Calculations on BiRhO2S (P4mm) with DFT-PBE yield a mean atomic volume of 16 A^3/atom.
Calculations on YC6 (Pm-3m) with WC yield a mean atomic volume of 9 A^3/atom.
With PBE+D3(BJ), we obtain for rutile GeO2 a mean atomic volume of 10 A^3/atom. Measurements on it find a volume of 9.23 Å³/atom (diffraction).
Calculations on GeSi3O8 (P2/m) (+1% uniaxial strain along [100]) with rigid-ion Morse (force field) yield a mean atomic volume of 9 A^3/atom.